First-principles data

AuW2 (C2/m, #12) was studied in hybrid DFT (HSE06), where its calculated E_g equals 0.00 eV.

Zn2Pb6TeSSe6 (I4mm, #107) was studied in SevenNet-0 (machine-learned potential), where its formation enthalpy equals -0.45 eV atom⁻¹.

cubic dimagnesium germanide (+1% uniaxial strain parallel to [001]) was studied in DFT (PBEsol) (remark: doubtful: the gap is so narrow that the bands may be crossed or inverted), where its calculated E_g equals 0.05 eV. Experimentally, unstrained Mg2Ge (Fm-3m) has a band gap of 0.54 eV (polycrystal).

Al3FeRu4 (P4/mmm, #123) was studied in PET-OMat-S (machine-learned potential), where its bulk modulus K equals 214 GPa.

Within PET-OMat-S (machine-learned potential), Ga2PdCo2IrMn2 (P-4m2, #115) (remark: without LO-TO splitting) is found to have an ω_max(Γ) of 263 cm⁻¹.

Within PBEsol+SOC, Al2NiMn (P4/mmm, #123) is found to have a mean density of states in a window of roughly ±0.2 eV centred on E_F of 0.490 states/eV per atom, a maximum spin magnetic moment on a single atom of 2.298 μB and a maximum absolute local orbital moment of 0.022 μB.

Within DFT (LDA), Pd2CuSn (Pmmn) (remark: doubtful: it includes the strain energy of another functional's geometry) is found to have a formation enthalpy of -0.40 eV atom⁻¹.

Ga5FeU (P4/mmm, #123) was studied in AM05 (remark: doubtful: it includes the strain energy of another functional's geometry), where its formation enthalpy equals -0.28 eV atom⁻¹.